Simulation summary

ZrMn2O6 (P-31m) (at 7.5 GPa) was studied in DFT-HSE06 (remark: not the ground state; without LO-TO splitting), where its top optical phonon equals 813 cm⁻¹. ScAg2Zn3 (P6/mmm) was studied in DFT-HSE06 (remark: without LO-TO splitting), where its top optical phonon equals 258 cm⁻¹. ordered Ga₀.₄Al₀.₆P (No. 160) (at 4 GPa) was studied in DFT-PBEsol (remark: without LO-TO splitting), where its top optical phonon equals 483 cm⁻¹. RbAg₂RhF₆ (No. 148) (+0.8% biaxial strain in the (11-20) plane) was studied in DFT-PBEsol (remark: without LO-TO splitting), where its top optical phonon equals 499 cm⁻¹. In₄NAs₂P (No. 160) was studied in DFT-r2SCAN (remark: without LO-TO splitting), where its top optical phonon equals 496 cm⁻¹. SrO₂ (No. 71) (at 5 GPa) was studied in DFT-PBEsol (remark: without LO-TO splitting), where its top optical phonon equals 914 cm⁻¹. In experiments on SrO2 (I4/mmm) at ambient pressure, the highest zone-centre phonon is 865 cm⁻¹ (powder, Raman). ordered Ba₀.₅Ca₀.₅Se (No. 166) was studied in DFT-PBEsol (remark: without LO-TO splitting), where its top optical phonon equals 207 cm⁻¹. PbClBr (No. 129) was studied in DFT-PBEsol (remark: without LO-TO splitting), where its top optical phonon equals 171 cm⁻¹. SnMn₂S₆ (No. 164) (on the lattice of TiMn2S6) was studied in r2SCAN+rVV10 (remark: without LO-TO splitting), where its top optical phonon equals 412 cm⁻¹. Within DFT-HSE06, Sr₂LaFeO₆ (No. 225) (remark: not the ground state; without LO-TO splitting) is found to have a top optical phonon of 753 cm⁻¹. TaSnSe₂ (No. 187) (-2.25% uniaxial strain along [1-100], other dimensions held) was studied in DFT-PBEsol (remark: without LO-TO splitting), where its top optical phonon equals 287 cm⁻¹. Bi4SOSe2Cl4 (Cm) (+1.5% uniaxial strain along [001]) was studied in r2SCAN+D3(BJ) (remark: without LO-TO splitting), where its top optical phonon equals 473 cm⁻¹.